rVV10 run on CO2 (carbon dioxide) (space group Pnma), pressurized to 3 GPa (remark: without LO-TO splitting) finished: highest-frequency Γ mode without LO–TO splitting = 2335 cm⁻¹ [expt.: CO2 (alpha-CO2 (cubic), Pa-3): highest zone-centre phonon = 2344 cm⁻¹ (film, 65 K, infrared transmission spectroscopy)]
PBEsol run on AgBi2 (space group P-3m1) (remark: without LO-TO splitting) finished: highest-frequency Γ mode without LO–TO splitting = 134 cm⁻¹
GAM run on Zn4STe3 (space group P3m1) (remark: without LO-TO splitting) finished: highest-frequency Γ mode without LO–TO splitting = 273 cm⁻¹
HSE06 run on Ti3GaC (space group Pm-3m) (remark: without LO-TO splitting) finished: highest-frequency Γ mode without LO–TO splitting = 727 cm⁻¹
PET-OMat-S (machine-learned potential) run on CaPb3 (space group Pm-3m), -2% biaxial strain in the (001) plane (remark: without LO-TO splitting) finished: highest-frequency Γ mode without LO–TO splitting = 147 cm⁻¹
AM05 run on Cu2NiSn (space group P4/mmm) (remark: without LO-TO splitting) finished: highest-frequency Γ mode without LO–TO splitting = 229 cm⁻¹
HISS run on PdPtSi2 (space group Pmc21) (remark: without LO-TO splitting) finished: highest-frequency Γ mode without LO–TO splitting = 412 cm⁻¹
LDA run on CdSb2 (space group I4122) (remark: without LO-TO splitting) finished: highest-frequency Γ mode without LO–TO splitting = 177 cm⁻¹
MACE-MPA-0 (machine-learned potential) run on CdSiSbAs (space group I212121) (remark: without LO-TO splitting) finished: highest-frequency Γ mode without LO–TO splitting = 295 cm⁻¹
PET-OMAD-S (machine-learned potential) run on In6O (space group R-3m) (remark: without LO-TO splitting) finished: highest-frequency Γ mode without LO–TO splitting = 473 cm⁻¹
PBEsol run on CdO (cadmium oxide) (space group Fm-3m), +2.25% strain applied along the [001] axis (remark: without LO-TO splitting) finished: highest-frequency Γ mode without LO–TO splitting = 279 cm⁻¹ [expt.: unstrained CdO (rocksalt, Fm-3m): highest zone-centre phonon = 262 cm⁻¹ (infrared measurements)]
SevenNet-l3i5 (machine-learned potential) run on Zr2CoPd3Ge3 (space group Amm2) (remark: doubtful: it relaxed to a cell whose proportions differ from the given one's by over 8%; without LO-TO splitting) finished: highest-frequency Γ mode without LO–TO splitting = 253 cm⁻¹
HSE06 run on ScMn2 (space group Fd-3m) (remark: doubtful: the cell isn't fully relaxed; without LO-TO splitting) finished: highest-frequency Γ mode without LO–TO splitting = 384 cm⁻¹
PET-OMat-S (machine-learned potential) run on MgPb3Sn2Te6 (space group P3m1) (remark: without LO-TO splitting) finished: highest-frequency Γ mode without LO–TO splitting = 200 cm⁻¹
r²SCAN run on In4GaP4As (space group I-4m2) (remark: without LO-TO splitting) finished: highest-frequency Γ mode without LO–TO splitting = 342 cm⁻¹
HSE06 run on LaAu2Cd2 (space group I4/mmm) (remark: without LO-TO splitting) finished: highest-frequency Γ mode without LO–TO splitting = 139 cm⁻¹